Within HSE, VRb3Se4 (I-43m) is found to have a theoretical band gap Eg of 2.2 eV.
InGaSSe (Cm) (-0.75% biaxial strain in the (001) plane) was studied in MN15, where its theoretical band gap Eg equals 3.5 eV.
Within HSE, Lu3YS8 (P1) is found to have a theoretical band gap Eg of 2.9 eV.
Within HISS, MgHg2SSe2 (P3m1) is found to have a theoretical band gap Eg of 0.8 eV.
HfSiC2 (P3m1) (-0.5% uniaxial strain along [0001]) was studied in GGA-PBEsol, where its theoretical band gap Eg equals 1.3 eV.
GaCd2LiTe4 (I-42m) was studied in AM05, where its theoretical band gap Eg equals 1.3 eV.
Within HSE, ordered Ga0.5Al0.5BP2 (Pm) is found to have a theoretical band gap Eg of 1.2 eV.
Within HSE06+D3(BJ), MnLaAs (P4/nmm) is found to have a theoretical band gap Eg of 0.0 eV.
Ga2CS (I-42d) (-1.2% biaxial strain in the (100) plane) was studied in HSE, where its theoretical band gap Eg equals 2.4 eV.
V4GaSn (P4/mmm) (on the lattice of V4GaGe) was studied in v2-sregTM, where its theoretical band gap Eg equals 0.0 eV.
Measurements on Ga2SeTe2 (defect zincblende, vacancies without long-range order, F-43m) find a band gap of 1.27 eV (optical transmission and reflectance). Ga2SeTe2 (Cc) was studied in HSE, where its theoretical band gap Eg equals 2.0 eV.
Within HSE12+SOC, LaYRh2 (Pm) is found to have a theoretical band gap Eg of 0.0 eV.
ordered InSBr0.5I0.5 (Cm) was studied in HSE06+D3, where its theoretical band gap Eg equals 2.6 eV.
Ni5Nb (F-43m) (at 4 GPa) was studied in r²SCAN, where its theoretical band gap Eg equals 0.0 eV.
Within HSE, AlGaSc (P-6m2) is found to have a theoretical band gap Eg of 0.0 eV.
AlPt2Mg (P4/mmm) (on the lattice of MgAu2Al) was studied in HSE, where its theoretical band gap Eg equals 0.0 eV.
TiCu2Se3 (C2/m) was studied in HSE, where its theoretical band gap Eg equals 0.9 eV.
CuAuCs2Se2 (C2/m) was studied in TASK, where its theoretical band gap Eg equals 2.4 eV.
BaMnO2 (Cmcm) was studied in HSE, where its theoretical band gap Eg equals 0.0 eV.
Within B1WC, In2SnTe5 (P1) is found to have a theoretical band gap Eg of 0.8 eV.
TiNaKF6 (P312) (+3% biaxial strain in the (10-10) plane, other dimensions held) was studied in GW (G0W0 from r²SCAN), where its theoretical band gap Eg equals 9.9 eV.
CuMn3Au8 (C2/m) was studied in HISS, where its theoretical band gap Eg equals 0.0 eV.
CuBr3 (C2/m) was studied in rVV10, where its theoretical band gap Eg equals 0.0 eV.
Hf3O (R-3c) was studied in HISS, where its theoretical band gap Eg equals 0.0 eV.